DFT results

YNiH3 (Cmcm) by DFT-r2SCAN => V/N 9.3 Å^3/atom
monoclinic ZrLi2Cs2Po4 (C2/m) by DFT-r2SCAN => V/N 36.4 Å^3/atom
cubic Sn4Li3 (Im-3m) by DFT-r2SCAN => V/N 21.4 Å^3/atom
hexagonal YCl3 (P63/mcm) by r2SCAN+rVV10 => V/N 30.2 Å^3/atom; vs lab value: YCl3 (C2/m): volume = 31.05 Å³/atom (diffraction)